revM11 gives In2TeO6 [Cmce, no. 64] a computed smallest direct gap of 6.526 eV.
OFR2 gives PdIn5 [P4/mmm, no. 123] (-0.75% uniaxial strain along [110]) a computed band gap of 0.00 eV.
MACE-MPA-0 (machine-learned potential) predicts that Ca5Ir3S12 [P-62m] (-0.8% uniaxial strain along [1-100]) has an energy relative to the unstrained cell of 0.188 meV/atom and a uniaxial stress, positive in tension of -0.377 GPa.
mBEEF predicts that Sr2MgHgAs4 [I-4m2, no. 119] has a computed band gap of 0.00 eV.
RPA@r2SCAN gives Sc3Pd2In4 [P-6, no. 174] a formation energy of -0.69 eV per atom.
MACE-MPA-0 (machine-learned potential) predicts that CrFe2S4 [Cm, no. 8] has a shear modulus (Hill average) of 51.00 GPa, a Young's modulus (Hill average) of 121.8 GPa, a Poisson's ratio (Hill average) of 0.194, a longitudinal speed of sound in a polycrystal of 5.250 km/s, a transverse speed of sound in a polycrystal of 3.234 km/s and an elastic Debye temperature of 438.7 K.
DFT-PBEsol predicts that Rh2Ni3 [Immm, no. 71] (+0.75% biaxial strain in the (001) plane) has a density of states within about 0.2 eV of the Fermi level of 1.961 states/eV per atom, a spin polarisation near the Fermi level of -0.14 %, an energy relative to the unstrained cell of 1.484 meV/atom and a mean in-plane stress, positive in tension of 3.066 GPa.
DFT-PBEsol predicts that Cd8SeS3Te4 [C2, no. 5] has a hole mass (harmonic mean over directions) of 0.178 m_e.
DFT-r2SCAN predicts that SnTeSe [Pmn21] has a density of 5.646 g/cm³, a mean distance to the nearest neighbour of 2.707 Å, a lattice constant a of 4.385 Å, a lattice constant b of 6.427 Å, a lattice constant c of 6.789 Å and a mean distance from the Sn site to its 6 nearest neighbours of 3.079 Å.
PET-OMAD-S (machine-learned potential) gives Ta2MoSi2C5 [P3m1, no. 156] (P3m1 order with 21% unlike pairs) a formation energy of 0.13 eV per atom.
DFT-r2SCAN predicts that Sc6IrCo5 [Cmmm, no. 65] (+4.5% uniaxial strain along [001]) (remark: doubtful) has a volume of 16.1 Å³ per atom.
HISS gives Ba2WTiO6 [Fm-3m, no. 225] a density of states within about 0.2 eV of the Fermi level of 0.248 states/eV per atom.
mTASK predicts that S [Pnnm, no. 58] (at 6 GPa) has a computed band gap of 2.42 eV. As measured, S (native sulfur, Fddd) at ambient pressure has a band gap of 2.6 eV (approximate).
DFT-r2SCAN predicts that Mg3HfTi2Ag6 [Cmmm] has a magnetic moment of 0.26 μB per atom.
HSE06+D3(BJ) predicts that C4H11NO2 [P21/c, no. 14] (at 1.5 GPa) has a volume of 6.9 Å³ per atom. Experimentally, C4H11NO2 (P21/c) at ambient pressure has a volume of 7.95 Å³/atom (200 K, diffraction).
DFT-r2SCAN gives CuGa2Te4 [I-42m, no. 121] (started as I-42m) a density of states within about 0.2 eV of the Fermi level of 0.484 states/eV per atom, a shear modulus (Hill average) of 16.86 GPa, a Young's modulus (Hill average) of 43.63 GPa, an elastic constant C11 of 51.47 GPa, an elastic constant C12 of 32.42 GPa and an elastic constant C13 of 25.08 GPa.